Q: What does DFT-LDA give for Ca2GeSiN4 in I-4?
A: The calculated energy gap is 3.74 eV.

Q: What does DFT-LDA give for Ca$_2$Mg$_2$AsSe$_2$Cl in #44?
A: The cell volume per atom is 22.7 A^3/atom.

Task: estimate the r²SCAN-L result for In$_2$NAs in #26.
Answer: calculated energy gap 0.00 eV

Task: estimate the TM result for V$_2$Ir$_3$Mg in #123.
Answer: ΔE$_f$ -0.44 eV atom⁻¹

Task: estimate the DFT (PBEsol) result for Rb$_4$KH$_5$ in #166 ((0001) in-plane biaxial strain of -2%).
Answer: E(ε) − E(0) 1.709 meV per atom and average in-plane stress (tensile positive) -0.557 GPa

Task: estimate the r²SCAN+D3(BJ) result for HfZrSe2Te2 in Cm (+3% biaxial strain in the (100) plane).
Answer: calculated direct band gap 0.382 eV

Q: What does r2SCAN meta-GGA give for Cd$_4$STe$_3$ in #31?
A: The average electron effective mass is 0.11 m_e.

Task: estimate the r2SCAN meta-GGA result for BaSrCu$_3$O$_5$ in #38 ((001) in-plane biaxial strain of -3%) (remark: doubtful: two programs disagree under PBEsol).
Answer: maximum first-shell O–neighbour separation r$_{max}$ 2.648 Å

Task: estimate the HSE06 hybrid DFT result for Ca2Cu2In in Immm.
Answer: cell volume per atom 23.1 A^3/atom

Q: What does EAM (force field) give for AuAg$_4$ in #87?
A: The lowest zone-center optical phonon frequency (negative if imaginary) is 91.79 1/cm.

Task: estimate the SevenNet-0 (machine-learned potential) result for MoN in P63/mmc (-2.4% biaxial strain in the (11-20) plane).
Answer: cell volume per atom 10.0 A^3/atom
As measured, unstrained MoN (P63mc) has a volume of 10.01 Å³/atom (diffraction).

Task: estimate the r²SCAN+rVV10 result for Ni$_3$Se$_5$O in #146 (remark: doubtful: the cell and its end members may not have kept one structure).
Answer: ΔH$_{mix}$ relative to NiO$_2$ (P-3m1) and NiSe$_2$ (P-3m1) 85.22 meV per atom

Task: estimate the MACE-MPA-0 (machine-learned potential) result for LaAu3Cu2 in P6/mmm.
Answer: elastic modulus C$_{44}$ 32.68 GPa, Hill-averaged Poisson ratio 0.349, longitudinal sound speed in the polycrystalline material 3.370 km s⁻¹, polycrystalline shear wave velocity 1.622 km s⁻¹ and Θ$_D$ (elastic) 201.8 K

Task: estimate the DFT (PBEsol) result for AlB2-type scandium diboride.
Answer: bulk resistivity at room temperature 7.6 μΩ-cm
In experiments on it, the resistivity is 55 μΩ cm (293 K, approximate, read from a figure).

Q: What does r2SCAN meta-GGA give for NaAlSi in #187?
A: The ΔE$_f$ is -0.03 eV atom⁻¹.

Task: estimate the HSE06 hybrid DFT result for Sc$_2$NiAs in #38.
Answer: near-Fermi-level density of states (DOS, window half-width ≈ 0.2 eV) 0.366 states/eV per atom and avg. Fermi velocity v$_F$ 4.122 10⁵ m/s

Task: estimate the SevenNet-0 (machine-learned potential) result for La5TiIn2N2 in I4/mmm.
Answer: K$_0$ 69 GPa

Q: What does DFT (PBEsol) give for Rb$_4$Br$_3$I in #65 (remark: doubtful)?
A: The m$_h$* (harmonic average over directions) is 1.563 m_e.

Q: What does WC give for ilmenite-type zinc metastannate in #148 ([0001] axis strained uniaxially by +2.4%)?
A: The cell volume per atom is 11.7 A^3/atom.

Task: estimate the PET-OMAD-S (machine-learned potential) result for PdB in #164.
Answer: lowest zone-center optical phonon frequency (negative if imaginary) 109.5 1/cm

Q: What does DFT (PBEsol) give for TaPtAl in #216?
A: The lowest zone-center optical phonon frequency (negative if imaginary) is 182.8 1/cm and the linear birefringence (e-ray index minus o-ray index) is 0.000.

Task: estimate the MACE-MPA-0 (machine-learned potential) result for spinel cadmium indate ((111) in-plane biaxial strain of -1.2%).
Answer: cell volume per atom 14.3 A^3/atom
Experiment gives unstrained CdIn2O4 (Fd-3m) a volume of 13.75 Å³/atom (diffraction).

Task: estimate the rMS-RPBEl result for TaNi$_2$Sn in #225.
Answer: near-Fermi-level density of states (DOS, window half-width ≈ 0.2 eV) 0.436 states/eV per atom and avg. Fermi velocity v$_F$ 4.930 10⁵ m/s

Q: What does SCAN give for Au3TaSe4 in P-43m?
A: The ΔE$_f$ is -0.36 eV atom⁻¹.